Simulation summary

Q: What does r²SCAN give for IrTi (space group Pmma)?
A: The lowest ω_opt(Γ) (< 0 if imaginary) is 70.56 cm-1.

Q: What does HISS+SOC give for gamma-TaNO?
A: The computed energy band gap is 4.02 eV.
Experiment gives it an optical gap of 2.15 eV (roughly, at an unstated temperature).

Task: estimate the SevenNet-l3i5 (machine-learned potential) result for HfMoGe (space group Pnma) (+1.5% uniaxial strain along [010], other dimensions held).
Answer: strain-induced change in total energy 2.298 meV atom⁻¹ and uniaxial tensile stress (negative in compression) 2.786 GPa

Task: estimate the r²SCAN result for MoHfCN (space group Pmn2₁).
Answer: a-axis lattice constant 3.078 Å, b 5.629 Å, c-axis length 5.295 Å, theoretical density 10.87 g cm⁻³ and mean distance to the closest neighbouring atom 2.183 Å

Q: What does optB88-vdW give for ZnN₆ (space group P2₁/c) (+2% (001) biaxial strain, out-of-plane dimension fixed)?
A: The computed energy band gap is 3.55 eV.

Q: What does r²SCAN-L give for Zr3Mg (space group Pmmm)?
A: The mean atomic volume is 22.7 Å³/atom.

Task: estimate the r²SCAN result for TiVRu2 (space group P4/mmm).
Answer: theoretical density 8.993 g cm⁻³, mean distance to the closest neighbouring atom 2.623 Å, average nearest-neighbor distance around V (CN = 8) 2.623 Å and average nearest-neighbor distance around Ti (CN = 8) 2.623 Å

Q: What does Stillinger-Weber (force field) give for zinc-blende mercury(II) telluride (P = 4 GPa)?
A: The mean atomic volume is 31.0 Å³/atom.
Measurements on HgTe (F-43m) at ambient pressure find a volume of 33.85 Å³/atom (diffraction).